First-principles data

PBE gives In₂GaAlS₆ in R3, rhombohedral (under 1 GPa pressure) an atomic volume of 20.1 Å^3/atom.
rev-vdW-DF2 predicts that GaAl₂BN₄ in Pmm2, orthorhombic (under 8 GPa pressure) has an atomic volume of 11.4 Å^3/atom.
EAM (force field) gives Mg₂Ni in Fm3̄m, cubic an atomic volume of 22.2 Å^3/atom. Experimentally, Mg2Ni (P6222) has a volume of 17.25 Å³/atom (diffraction).
r²SCAN+rVV10 predicts that Ta (elemental tantalum) in Im3̄m, cubic has an atomic volume of 18.0 Å^3/atom. In the lab, Ta (Im-3m) shows a volume of 18.01 Å³/atom (diffraction).